{"formula": "SrBe2N2", "sg": "I4/mcm", "experiment": "volume 11.93 Å³/atom (diffraction)", "xc": "r²SCAN", "mean atomic volume [Å³ per atom]": 11.9}